- La2CdCu (space group P4/mmm), at the lattice parameters of La2AgCu: PET-OMat-S (machine-learned potential) (remark: without LO-TO splitting) highest optical phonon frequency at Γ 114 1/cm
- Ir2ZnGa (space group P4/mmm): r2SCAN (remark: without LO-TO splitting) highest optical phonon frequency at Γ 250 1/cm
- BaMg3La2 (space group P4/mmm): HSE06 (remark: without LO-TO splitting) highest optical phonon frequency at Γ 194 1/cm
- Y2PtAg (space group Amm2): PBEsol (remark: without LO-TO splitting) highest optical phonon frequency at Γ 181 1/cm
- YAgGa2Al (space group I-4m2): PBEsol (remark: without LO-TO splitting) highest optical phonon frequency at Γ 276 1/cm
- TaNi6Sn (space group P4/mmm): HSE06 (remark: without LO-TO splitting) highest optical phonon frequency at Γ 261 1/cm
- Ti2VC2Si (space group P-6m2): PBEsol (remark: without LO-TO splitting) highest optical phonon frequency at Γ 690 1/cm
- NiAs-type AlAs (space group P63/mmc), +2% uniaxial strain along [0001]: GFN1-xTB (tight binding) (remark: doubtful: it relaxed to a cell whose proportions differ from the given one's by over 8%; without LO-TO splitting) highest optical phonon frequency at Γ 276 1/cm; vs experiment: unstrained AlAs (zinc blende, F-43m): highest zone-centre phonon = 363 cm⁻¹ (Raman)
- SrZnSi (space group P6_3/mmc), at the lattice parameters of BaZnSi: r2SCAN (remark: without LO-TO splitting) highest optical phonon frequency at Γ 243 1/cm
- LiCu3 (space group Pm-3m), applied [110]–[001] shear of +3.6%: HSE06 (remark: without LO-TO splitting) highest optical phonon frequency at Γ 407 1/cm
- WPt5 (space group P-62m), [1-100] axis strained uniaxially by +1%: r2SCAN (remark: without LO-TO splitting) highest optical phonon frequency at Γ 184 1/cm
- Ba2TiMnSe6 (space group P-3m1), +0.75% biaxial strain in the (0001) plane: r2SCAN (remark: not the ground state; without LO-TO splitting) highest optical phonon frequency at Γ 301 1/cm
- MgLa2TiO6 (space group C2/m): PBEsol (remark: without LO-TO splitting) highest optical phonon frequency at Γ 715 1/cm; vs experiment: MgLa2TiO6 (P21/c): highest zone-centre phonon = 722.2 cm⁻¹ (powder, Raman)
- TiRuRhMg (space group F-43m): LDA (remark: without LO-TO splitting) highest optical phonon frequency at Γ 347 1/cm
- HfSeH2 (space group R3m), -0.75% biaxial strain in the (0001) plane: BLYP (remark: without LO-TO splitting) highest optical phonon frequency at Γ 1354 1/cm
- Ca3MgCu2 (space group P4/mmm), (100)-plane biaxial strain: -1%: HSE06 (remark: without LO-TO splitting) highest optical phonon frequency at Γ 201 1/cm